NbI5 (space group P-1, no. 2) was studied in r2SCANh, where its calculated Eg equals 1.6 eV. Experimentally, NbI5 (phase not stated) has a band gap of 1.0 eV.
PbVO3Cl (space group Pnma) was studied in BLYP (remark: it relaxed far from the starting structure), where its calculated Eg equals 2.3 eV. In the lab, it shows a band gap of 2.25 eV (powder, diffuse reflectance).